DFT results

Crystal & Space group & Case & Theory & Remark & Result & experimental value \\
\hline
barium hafnium sulfide (Ba$_2$HfS$_4$) & I4/mmm, #139 & - & HSE06+D3 & - & computed band gap 1.6 eV & - \\
CuPt-ordered Ga2AsP & R3m & - & PBEsol, with HSE06's band energies & not converged & momentum relaxation time τ$_m$ of electrons 180 fs; μ$_n$ from full matrix elements, maximum over axes 2100 cm² V⁻¹ s⁻¹; basal-plane electron mobility (tetragonal, trigonal or hexagonal crystal) 2100 cm² V⁻¹ s⁻¹; product of the electron mobility and the 3/2 power of the relative DOS effective mass 130 cm² V⁻¹ s⁻¹; electron mobility along the c axis of a tetragonal, trigonal or hexagonal crystal 1300 cm² V⁻¹ s⁻¹ & - \\
Sc-Ni-Ga compound Sc$_2$NiGa$_8$ & P4/mmm, #123 & (113) face, spin polarization neglected & r²SCAN & - & surface formation energy 1.0 J/m² & - \\
Mg4VO5 & C2/m & temperature: 300 & Boltzmann equation in r2SCAN+U & without scattering by spins & lattice thermal conductivity along the least conductive direction at room temperature (BTE, r2SCAN+U) 21.41 W/mK & - \\
LiPd8Sb2 & Immm & - & r²SCAN & - & rigidity modulus 40 GPa; tensile modulus 109 GPa & - \\
Cu$_8$GeS$_6$(100) slab & Pna2$_1$, #33 & - & r²SCAN & - & valence band maximum below the vacuum level 5.2 eV & - \\
La3ZnCl3 & Pm-3m & - & r²SCAN & only rough, in a semimetal & plasma frequency anisotropy ω$_p$,mid/ω$_p$,max along the principal axes 1 & - \\
B$_2$O$_6$ScTm & R$\bar{3}$, #148 & temperature: 300 & HSE06 & - & lattice thermal conductivity (LTC) along the highest-LTC direction, HSE06-BTE, 300 K 9.67 W/mK; Tr(κ$_L$)/3 of the isotope-pure crystal at room temperature from the phonon Boltzmann equation with HSE06 9.27 W/mK; four-phonon scattering rate normalized to the total rate for heat-carrying phonons at room temperature (BTE at the HSE06 level) 4.3 %; Λ$_{50}$ at room temperature (phonon BTE, HSE06) 62.2 nm; κ$_{ph}$(300 K) along a from HSE06 Boltzmann transport calculations 9.67 W/mK; BTE-calculated LTC along the b axis at room temperature using HSE06 9.67 W/mK & - \\
Tm-Mg-Ga compound TmMgGa & P$\bar{6}$2m, #189 & - & r²SCAN & 4f moments left out & total magnetic moment per atom 0.0 μB per atom & - \\
hafnium tantalum selenide (HfTaSe) & P4/nmm, #129 & spin-orbit: if heavy & the Boltzmann equation for a metal (on r2SCAN's electron-phonon coupling, with PBEsol's spin-orbit correction) & - & phonon-limited electrical resistivity at room temperature in the lowest-resistivity direction 48.72 μΩ-cm; resistivity anisotropy ρ$_{max}$/ρ$_{min}$ 8.25; electron Drude lifetime τ$_D$ at room temperature from r2SCAN, with spin–orbit correction if any 6.7 fs; line resistivity at 8 nm linewidth and 300 K (square cross-section, r2SCAN with any spin-orbit coupling correction) 69.4 μΩ-cm & - \\
low-temperature orthorhombic CuLa$_2$O$_4$ & - & - & r2SCAN+U & - & ω$_{max}$(Γ) without LO-TO splitting 680 1/cm; fraction of the total IR intensity in the strongest line 34 %; integrated molar absorption coefficient of the strongest IR line 2009 km/mol per formula unit; total IR intensity per unit volume 61.38 km/mol per Å³; position of the strongest IR band 216 1/cm & highest zone-centre phonon = 684 cm⁻¹ (10 K, infrared reflectance with Kramers-Kronig analysis) \\
bismuth indium sulfide (BiInS$_2$) & P2$_1$/m, #11 & - & Boltzmann equation in r2SCAN & - & relative coherence contribution to the lattice thermal conductivity at room temperature (BTE, r2SCAN) 9.41 %; mean fractional phonon linewidth ⟨Γ/ω⟩ at room temperature from r²SCAN 3.8 % & - \\